crystal & symmetry & system & theory & cell volume per atom [Å^3/atom] & experiment \\
\hline
hexagonal GaS & - & +1.5% biaxial strain in the (0001) plane & PET-OMAD-S+D3(BJ) (machine-learned potential) & 20.7 & unstrained GaS (P63/mmc): volume = 21.57 Å³/atom (diffraction) \\
tetragonal ordered Sr$_{0.5}$Ba$_{0.5}$TiO$_3$ & P4/mmm, No. 123 & -2% biaxial strain in the (001) plane & r2SCAN+D3(BJ) & 11.9 & - \\
monoclinic ordered Hf$_{0.5}$Zr$_{0.5}$SnS$_4$ & C2/m, No. 12 & -0.5% uniaxial strain along [010] & r2SCAN meta-GGA & 23.6 & - \\
monoclinic As4 Ba3 Zn2 & C2/m, No. 12 & - & DFT (PBE) & 28.9 & volume = 28.08 Å³/atom (296 K, diffraction) \\
La2Ag5Al & R-3m & - & DFT (PBE) & 22.9 & - \\
tetragonal Ge1 Ni3 Pt3 Si2 & I$\bar{4}$m2, No. 119 & -0.75% biaxial strain in the (001) plane & DFT (PBEsol) & 14.1 & - \\
monoclinic ordered In$_{0.5}$GaAl$_{0.5}$O$_3$ & Cm, No. 8 & -1.6% biaxial strain in the (001) plane & SevenNet-l3i5 (machine-learned potential) & 11.3 & - \\
hexagonal C2 Hf1 Si1 & P6$_3$mc, No. 186 & +1% biaxial strain in the (10-10) plane & DFT (PBEsol) & 13.1 & - \\
CaIrO3-type Ga$_2$O$_3$ & - & - & GFN1-xTB (tight binding) & 10.3 & Ga2O3 (C2/m): volume = 10.44 Å³/atom (273 K, diffraction) \\
rhombohedral ordered In$_{0.75}$Ga$_{0.25}$As$_{0.5}$Sb$_{0.5}$ & R3m, No. 160 & - & vdW-DF-cx & 30.8 & - \\
trigonal As2 Ga1 In2 N1 & P3m1, No. 156 & - & DFT (PBEsol) & 22.7 & - \\
BiSb & P21/m & - & DFT (PBEsol) & 32.4 & - \\
trigonal Cd2 Cl6 Zn1 & P$\bar{3}$m1, No. 164 & - & PET-OMAD-S+D3(BJ) (machine-learned potential) & 22.1 & - \\
tetragonal Ga6 N8 Si1 Zn1 & P$\bar{4}$2m, No. 111 & - & PET-OMat-S (machine-learned potential) & 11.5 & - \\
NaWO3 & Pm-3m & - & DFT-LDA & 11.3 & volume = 11.41 Å³/atom (diffraction) \\
triclinic Al1 O4 Ta1 & P$\bar{1}$, No. 2 & P-1 order with 71% unlike pairs & DFT (PBE) & 12.0 & Al1 O4 Ta1 (C2/m): volume = 11.73 Å³/atom (diffraction) \\